Simulation summary

Crystal & Space group & Case & Method & Remark & Result & expt. \\
\hline
Mn2Pd4SiGe & #38 & non-spin-polarized & DFT-PBEsol & - & lattice constant a 7.392 Å; lattice constant b 2.700 Å; lattice constant c 10.62 Å; density 9.963 g/cm³; mean distance to the nearest neighbour 2.438 Å & - \\
RaMoF6 & #166 & ε_biax = -1% in the (11-20) plane & DFT-r2SCAN & - & lattice constant a 7.611 Å; lattice constant c 7.378 Å; density 5.809 g/cm³; mean distance to the nearest neighbour 2.065 Å; shortest distance from F to its first shell of neighbours 1.944 Å; longest distance from F to its first shell of neighbours 2.001 Å & - \\
LiGaCl4 & I-4 & - & DFT-HSE06 & doubtful: two programs disagree under PBEsol & lattice constant a 5.947 Å; lattice constant c 9.949 Å; mean distance to the nearest neighbour 2.222 Å; shortest distance from Ga to its first shell of neighbours 2.188 Å; longest distance from Ga to its first shell of neighbours 2.188 Å & - \\
Fe5GaAl2 & I4/mmm & - & DFT-PBEsol & - & lattice constant a 5.638 Å; lattice constant c 5.642 Å; density 7.462 g/cm³; mean distance to the nearest neighbour 2.442 Å & - \\
AgCu3Zn4 & P4/mmm & +0.75% uniaxial strain along [001] & DFT-r2SCAN & - & lattice constant a 3.960 Å; lattice constant c 6.764 Å; density 8.765 g/cm³; mean distance to the nearest neighbour 2.572 Å; longest distance from Ag to its first shell of neighbours 2.800 Å & - \\
perovskite CdTiO3 & #62 & ε_[001] = -0.8%, uniaxial & DFT-r2SCAN & - & lattice constant a 5.455 Å; lattice constant b 7.654 Å; lattice constant c 5.280 Å; density 6.275 g/cm³; mean distance to the nearest neighbour 2.025 Å; shortest distance from Ti to its first shell of neighbours 1.966 Å & CdTiO3 (Pnma): a = 5.422, b = 7.62, c = 5.307 Å (295 K, neutron powder diffraction, on the paper's own axes); unstrained CdTiO3 (orthorhombic, Pnma): density = 6.5 g/cm³ (298 K) \\
hexagonal close-packed Ar & - & - & HSE06+D3 & - & lattice constant a 3.916 Å; lattice constant c 6.397 Å; density 1.562 g/cm³; mean distance to the nearest neighbour 3.916 Å; shortest distance from Ar to another atom 3.916 Å & a = 3.76, c = 6.141 Å (hcp, below -189.40 C); Ar (solid, Fm-3m): density = 1.77 g/cm³ (solid) \\
CrRu2MgZn & #59 & - & DFT-r2SCAN & - & lattice constant a 2.950 Å; lattice constant b 16.18 Å; lattice constant c 5.861 Å; density 8.163 g/cm³; mean distance to the nearest neighbour 2.569 Å; shortest distance from Cr to its first shell of neighbours 2.498 Å & - \\
UNi2B2C & I4/mmm & +2.25% uniaxial strain along [110] & DFT-PBEsol & - & lattice constant a 3.482 Å; lattice constant c 10.36 Å; density 10.29 g/cm³; mean distance to the nearest neighbour 1.842 Å; shortest distance from Ni to its first shell of neighbours 2.051 Å; longest distance from Ni to its first shell of neighbours 2.051 Å & - \\
Tl4Se5Te & #87 & 1.5 GPa & DFT-r2SCAN & - & lattice constant a 9.593 Å; lattice constant c 5.896 Å; density 8.201 g/cm³; mean distance to the nearest neighbour 2.899 Å; shortest distance from Tl to its first shell of neighbours 2.958 Å; longest distance from Tl to its first shell of neighbours 3.133 Å & - \\
C24H56BiI9N4 & #2 & ε_[010] = -1.5%, uniaxial & DFT-HSE06 & doubtful: the cell may not be fully relaxed & lattice constant a 8.796 Å; lattice constant c 14.49 Å & C24H56BiI9N4 (P-1): a = 8.535, b = 10.204, c = 14.076 Å (290 K, X-ray diffraction, on the paper's own axes) \\
Mg6Zn3HgS2Te8 & #8 & - & DFT-HSE06 & - & lattice constant a 36.20 Å; lattice constant b 4.403 Å; lattice constant c 7.627 Å; density 4.457 g/cm³; mean distance to the nearest neighbour 2.644 Å; β of the conventional cell 93.99 ° & - \\